Simulation summary

rhombohedral Bi2ZnTe (R3m) | PBEsol+D3 (remark: without LO-TO splitting) | top optical phonon 184 cm-1
trigonal AlGa4InN6 (P3) | r2SCAN | onset of strong absorption (10 per μm) 3.767 eV | reflectance at 589 nm 18.34 % | refractive index at 589 nm 2.498 | extinction coefficient at 589 nm 0.004 | refractive index at 193 nm 2.701 | extinction coefficient at 193 nm 1.130
thiourea (thiocarbamide) (Pnma), pressure: 8 GPa | vdW-DF | mean electron mass 1.19 m_e
RbLiAuBr4 (Pmmm) | PBEsol | energy of formation -1.05 eV/atom
monoclinic Sn3MoS6Se2 (C2/m), pressure: 2 GPa | r2SCAN | volume 23.0 Å³/atom
Ti3NbSe8 (P-6m2) | rev-vdW-DF2 | volume 21.5 Å³/atom
TiNiCu4Al2 (Pmmm), -1% biaxial strain in the (010) plane | PBEsol | volume 12.5 Å³/atom
rhombohedral NiRuF6 (R-3), in the unit cell of FeNiF6 | AM05 | density of states within about 0.2 eV of the Fermi level 0.525 states/eV per atom | spin polarisation near the Fermi level -98.34 % | largest spin moment on one atom 1.639 μB
monoclinic Al4BaO7 (C2/c), ε = +3.6% along [001], all other strain components zero | MACE-MPA-0 (machine-learned potential) | energy relative to the unstrained cell 10.35 meV/atom | uniaxial stress, positive in tension 6.282 GPa
Sn4S4SeTe3 (P3m1), +2% biaxial strain in the (0001) plane | r²SCAN+D3(BJ) | lattice constant a 3.915 Å | lattice constant c 24.81 Å | density 5.368 g/cm³ | mean distance to the nearest neighbour 2.730 Å | shortest distance from Sn to its first shell of neighbours 2.638 Å | longest distance from Sn to its first shell of neighbours 2.897 Å
tetragonal Mo3Nb5 (P4/mmm), [001] axis strained uniaxially by -1.6% | PBEsol | density of states within about 0.2 eV of the Fermi level 0.775 states/eV per atom | energy relative to the unstrained cell 4.138 meV/atom | uniaxial stress, positive in tension -4.872 GPa
triclinic C51H33Cl3O4S4 (P1), pressure: 2 GPa | r²SCAN+D3(BJ) (remark: doubtful: the cell isn't fully relaxed) | volume 9.6 Å³/atom; vs expt.: C51H33Cl3O4S4 (P1) at ambient pressure: volume = 11.00 Å³/atom (150 K, diffraction)
Fe2Pd5Ni3 (C2/m) | EAM (force field) | bulk modulus 167 GPa
rhombohedral LiNaGeTeO6 (R3), +1% isotropic strain within the (0001) plane | evGW0@r²SCAN | calculated band gap 6.35 eV
1T-vanadium(IV) selenide, pressure: 0.5 GPa | PBEsol | net moment 0.23 μB/atom
orthorhombic InAu2 (Pnma) | optPBE-vdW (remark: doubtful: it includes the strain energy of another functional's geometry) | energy of formation -0.13 eV/atom